{"compound": "MoRh6Sn", "space_group": "P4/mmm", "method": "SevenNet-0 (machine-learned potential)", "Hill shear modulus [GPa]": 59.37, "Hill-averaged Young's modulus [GPa]": 164.4, "stiffness matrix element C11 [GPa]": 291.3, "stiffness matrix element C12 [GPa]": 219.2, "stiffness matrix element C13 [GPa]": 206.6, "stiffness matrix element C33 [GPa]": 292.9}
{"compound": "Pd3Au4", "space_group": "Immm", "method": "MACE-MPA-0 (machine-learned potential)", "Hill shear modulus [GPa]": 37.83, "Hill-averaged Young's modulus [GPa]": 104.2, "ν_VRH": 0.378, "aggregate compressional wave velocity V_P [km/s]": 3.518, "transverse acoustic velocity v_T in polycrystalline form [km/s]": 1.559, "Debye characteristic temperature from elastic data [K]": 204.2}
{"compound": "Ru13Ir3", "space_group": "P4/mmm", "method": "HSE06", "mean density of states in a window of roughly ±0.4 eV centred on E_F [states/eV per atom]": 0.740, "spin polarization P close to the Fermi level [%]": -6.66, "maximum local spin moment [Bohr magnetons]": 1.095}
{"compound": "InS (indium monosulfide)", "space_group": "I4/mmm", "method": "LAK", "calculated bandgap energy [eV]": 0.64, "measured": "InS (β, orthorhombic, Pnnm): band gap = 2.07 eV (indirect)"}
{"compound": "V2WGe2", "space_group": "P4/mbm", "method": "r2SCAN", "stiffness matrix element C33 [GPa]": 265.9, "stiffness matrix element C44 [GPa]": 117.3, "ν_VRH": 0.302, "aggregate compressional wave velocity V_P [km/s]": 5.695, "transverse acoustic velocity v_T in polycrystalline form [km/s]": 3.033, "Debye characteristic temperature from elastic data [K]": 415.7}
{"compound": "ordered Hf0.75Ti0.25TaSi", "space_group": "Amm2", "method": "r2SCAN", "mean density of states in a window of roughly ±0.4 eV centred on E_F [states/eV per atom]": 0.459}
{"compound": "Ca8Rh", "space_group": "Fm-3m", "method": "LDA", "Hill shear modulus [GPa]": 10.83, "Hill-averaged Young's modulus [GPa]": 28.32, "stiffness matrix element C11 [GPa]": 32.54, "stiffness matrix element C12 [GPa]": 20.49, "stiffness matrix element C44 [GPa]": 16.03, "ν_VRH": 0.307}
{"compound": "Ag3SbO4", "space_group": "P-43n", "method": "r2SCAN+rVV10", "mean density of states in a window of roughly ±0.4 eV centred on E_F [states/eV per atom]": 0.389}
{"compound": "Fe2Co3Pt4", "space_group": "C2/m", "method": "PBEsol", "E_form [eV per atom]": -0.11}
{"compound": "alpha-tungsten monoboride", "method": "BEEF-vdW", "remark": "doubtful: it includes the strain energy of another functional's geometry", "E_form [eV per atom]": -0.37, "measured": "formation enthalpy = -66.1 kJ/mol (tetragonal, 298 K)"}
{"compound": "ZrTe (zirconium monotelluride)", "space_group": "P-6m2", "system": "-3% [1-100] uniaxial strain", "method": "r2SCAN", "cell length a [Å]": 3.730, "unit-cell parameter c [Å]": 3.901, "crystallographic density D_x [g cm⁻³]": 7.585, "avg. NN distance r_NN [Å]": 2.910, "shortest Te nearest-neighbour distance [Å]": 2.910, "d_max from Te to its first coordination shell [Å]": 2.927, "measured": "unstrained ZrTe (P-6m2): a = 3.763, c = 3.862 Å (diffraction)"}
{"compound": "KUF6", "space_group": "R-3", "method": "N12", "Hill shear modulus [GPa]": 5.47, "Hill-averaged Young's modulus [GPa]": 13.98, "stiffness matrix element C11 [GPa]": 26.09, "stiffness matrix element C12 [GPa]": 12.45, "stiffness matrix element C13 [GPa]": 2.84, "stiffness matrix element C33 [GPa]": 14.08}
{"compound": "Au2CuBi", "space_group": "P4/mmm", "method": "PET-MAD-S 1.6 (machine-learned potential)", "mean atomic volume [Å³ per atom]": 19.2}
{"compound": "Ge4Sn2STe5", "space_group": "P3m1", "method": "TPSSh", "calculated bandgap energy [eV]": 0.60}
{"compound": "Co5Ge3", "space_group": "Cmmm", "method": "PET-OMat-S (machine-learned potential)", "remark": "without LO-TO splitting", "highest-frequency Γ mode without LO–TO splitting [cm^-1]": 325}
{"compound": "MoTaSnS6", "space_group": "Cm", "method": "rVV10", "E_form [eV per atom]": -0.78}
{"compound": "ordered Mg0.25Zn0.75Se", "space_group": "P-43m", "method": "WC", "hole eff. mass (directional harmonic avg.) [m₀]": 0.272}
{"compound": "MgFe2Pd9", "space_group": "I4/mmm", "system": "I4/mmm order with 56% unlike pairs", "method": "r2SCAN", "net magnetization [μB per atom]": 0.76}
{"compound": "TaMoIr2Co4", "space_group": "Amm2", "method": "r2SCAN", "aggregate compressional wave velocity V_P [km/s]": 5.559, "transverse acoustic velocity v_T in polycrystalline form [km/s]": 3.108, "Debye characteristic temperature from elastic data [K]": 439.8}
{"compound": "YHf2N3", "space_group": "I4/mmm", "method": "r2SCAN", "mean atomic volume [Å³ per atom]": 12.4}
{"compound": "β-tin selenide", "space_group": "Cmcm", "method": "r2SCAN", "m_e* [m₀]": 0.19}
{"compound": "NbVRh6", "space_group": "P-6m2", "method": "r2SCAN", "E_form [eV per atom]": -0.48}
{"compound": "Zr2NiPd", "space_group": "Pmc2_1", "method": "HSE06", "E_form [eV per atom]": -0.58}
{"compound": "Cs3Tl2GaO6", "space_group": "C2/m", "system": "biaxially strained by +0.75% in the (010) plane", "method": "HSE06", "calculated E_g^dir [eV]": 2.542, "strain energy E_s [meV/atom]": 0.557, "average in-plane stress (σ_xx + σ_yy)/2 (tensile > 0) [GPa]": 0.842}
{"compound": "Fe2Pd3Ni3", "space_group": "Pmmm", "system": "biaxially strained by -1% in the (001) plane", "method": "LDA", "strain energy E_s [meV/atom]": 2.207, "average in-plane stress (σ_xx + σ_yy)/2 (tensile > 0) [GPa]": -2.916}
{"compound": "C8H8BrNO2", "space_group": "P2_1", "system": "under +2.25% shear between [100] and [010]", "method": "LDA", "calculated E_g^dir [eV]": 2.534}
{"compound": "CdCN2", "space_group": "R-3m", "system": "-2.4% biaxial strain in the (0001) plane, other dimensions held", "method": "PBEsol", "remark": "doubtful", "hole eff. mass (directional harmonic avg.) [m₀]": 0.774}
{"compound": "Cu2CdHfSe4", "space_group": "Aem2", "method": "r2SCAN", "remark": "doubtful", "m_e* [m₀]": 0.91}
{"compound": "c-hafnium(IV) nitride", "method": "LDA", "calculated E_g^dir [eV]": 0.895, "measured": "band gap = 2.05 eV (soft X-ray absorption and emission spectroscopy)"}
{"compound": "LiLuS2", "space_group": "R-3m", "method": "HSE06", "mean atomic volume [Å³ per atom]": 19.5}
{"compound": "ordered Hf0.25Zr0.5Ti0.25Te2", "space_group": "P2/m", "method": "TM", "remark": "doubtful: it includes the strain energy of another functional's geometry", "E_form [eV per atom]": -0.87}
{"compound": "AsCl3 (arsenic trichloride)", "space_group": "R-3", "system": "P = 6 GPa", "method": "LDA", "remark": "doubtful: it relaxed to a cell whose proportions differ from the given one's by over 8%", "lowest zone-center optical phonon frequency (negative if imaginary) [cm^-1]": 77.59}